How well do first-principles methods describe C10H6B2N4F4 (C2/m)?

Volume
- calculated, r²SCAN+D3(BJ): 10.3 Å³/atom
- calculated, rVV10: 10.3 Å³/atom
- calculated, HSE06+D3(BJ): 10.62 Å³/atom
- calculated, r²SCAN+rVV10: 10.13 Å³/atom
- calculated, HSE06+D3: 10.55 Å³/atom
- expt.: 11.02 Å³/atom (295 K, diffraction)
- expt.: 10.73 Å³/atom (150 K, diffraction)